At the r2SCAN+rVV10 level, TaSn2S6 [P-3m1] (under 3 GPa pressure) shows a DOS near EF (about ±0.2 eV) of 0.215 states/eV per atom.

At the rev-vdW-DF2 level, Ga2PCl [P-6m2] shows a volume of 28.5 Å^3/atom.

At the r²SCAN level, RhPt2Ni [P3m1] shows a DOS near EF (about ±0.2 eV) of 1.110 states/eV per atom, an avg. Fermi velocity vF of 3.596 10⁵ m/s, a near-EF spin polarization of -40.79 % and a maximum site-projected spin moment of 1.144 μ_B.

At the B3LYP level, orthorhombic vanadium pentoxide [Pmmn] (biaxial ε∥ = -3.6%, (001) plane) shows a calculated band-gap energy of 3.78 eV. Measurements on unstrained V2O5 (Pmmn) find a band gap of 2.1 eV.

According to r²SCAN, ScCuCr2S4 [P4/mmm] has a formation energy per atom of -0.76 eV/atom.

According to GGA-PBE, Hf2Ta5N7 [C2/m] has a DOS near EF (about ±0.4 eV) of 0.364 states/eV per atom.

At the r²SCAN level, MgCdHgSe3 [P3m1] (biaxial ε∥ = -0.8%, (11-20) plane) shows an electron effective mass of 0.08 m_e.

According to GGA-PBEsol, WSe3 [P4/nmm] (remark: without LO-TO splitting) has a top zone-centre optical mode of 335 1/cm.

At the GGA-PBEsol level, EuGeN2 [P3m1] shows an avg. Fermi velocity vF of 0.948 10⁵ m/s and a maximum site-projected spin moment of 6.381 μ_B.

At the GGA-PBE level, SrAl2ZrO6 [P4/mmm] shows a volume of 10.3 Å^3/atom.

According to LDA, yttrium orthoaluminate (YAlO3) [R-3c] has a calculated band-gap energy of 5.09 eV.

According to r²SCAN, Hf3Ti2MoN6 [Pm] (biaxial ε∥ = -0.8%, (010) plane) has a volume of 10.6 Å^3/atom.

According to r²SCAN, RbAuSe [Cmcm] (+0.8% biaxial strain in the (100) plane) has an electron effective mass of 0.39 m_e.

According to GGA-PBE, La2FeAlO6 [P4/mmm] (remark: doubtful) has a maximum site-projected spin moment of 2.255 μ_B.

At the mBJ level, scandium niobate (ScNbO4) [P-4m2] (remark: doubtful) shows an electron effective mass of 0.89 m_e.

According to WC, NbWO5 [Pmmm] has a volume of 13.5 Å^3/atom.

At the PBE+D3(BJ) level, Ga2TeSe [P3m1] (+1.2% biaxial strain in the (0001) plane) shows a strain perpendicular to the (0001) plane of -0.878 %.

At the r²SCAN level, aluminum niobate (AlNbO4) [Pnc2] (biaxial ε∥ = -2.25%, (100) plane) shows a volume of 9.8 Å^3/atom.

According to GGA-PBE, Ba3C [P63/mcm] (biaxial ε∥ = -1%, (0001) plane) has a volume of 47.3 Å^3/atom.

At the GGA-PBEsol level, magnetite (iron(II,III) oxide) (biaxial ε∥ = +1.6%, (001) plane) shows a ρ_calc of 5.361 g/cm3, an average nearest-neighbor distance of 1.908 Å, a shortest O–neighbor distance in the first coordination shell of 1.866 Å, a maximum distance from O to its first-shell neighbors of 2.054 Å and a strain perpendicular to the (001) plane of -1.926 %. Measurements on unstrained Fe3O4 (magnetite, Fd-3m) find a density of 5 g/cm³ (given as specific gravity).

According to GGA-PBEsol, AuAgGa4 [Pmn21] has a DOS near EF (about ±0.4 eV) of 0.323 states/eV per atom.

According to HSE, ZrVSe4 [Pc] (biaxial ε∥ = -2.4%, (001) plane) has a maximum site-projected spin moment of 1.596 μ_B.

According to MACE-MPA-0 (machine-learned potential), LaRh3Ga2 [P6/mmm] (biaxial ε∥ = -1%, (0001) plane) has a volume of 17.7 Å^3/atom.

At the PBE+D4 level, Sr2CaF6 [Immm] (under 5 GPa pressure) shows a calculated smallest valence-to-conduction band gap at the same k-point of 7.514 eV.

According to r²SCAN, rhombohedral chromium(III) selenide [R-3] (biaxial ε∥ = +1.2%, (0001) plane) has a maximum site-projected spin moment of 3.232 μ_B. Experiment gives unstrained Cr2Se3 (R-3) an ordered moment of 2.6 μB (for Cr, 6.5 K, quoted from the magnetic structure study of Adachi et al.).

According to HSE, WMoSeSTe2 [P3m1] (under uniaxial strain of -1.6% in the [11-20] direction) has a calculated smallest valence-to-conduction band gap at the same k-point of 1.377 eV.

According to r²SCAN, YGaAlN3 [P3m1] has a lowest zone-centre optic mode frequency (negative when imaginary) of 91.48 1/cm and an orientationally averaged electronic relative permittivity εr,∞ of 7.385.

At the PET-OMat-S (machine-learned potential) level, Hg3Sb [Pm-3m] shows a lowest zone-centre optic mode frequency (negative when imaginary) of -26.71 1/cm.

According to revPBE, Fe2CoNiB2 [Fmm2] has a DOS near EF (about ±0.2 eV) of 0.900 states/eV per atom, a near-EF spin polarization of -38.37 % and a maximum site-projected spin moment of 1.973 μ_B.

According to GGA-PBE, titanium nitride (TiN) has a volume of 9.6 Å^3/atom. When it is measured, the volume is 9.51 Å³/atom (diffraction).

According to GGA-PBEsol, MoWO4 [Pc] has a DOS near EF (about ±0.4 eV) of 0.374 states/eV per atom.

At the r²SCAN level, AuAlO2 [R-3m] (under 3 GPa pressure) (remark: doubtful) shows a DOS near EF (about ±0.2 eV) of 0.026 states/eV per atom.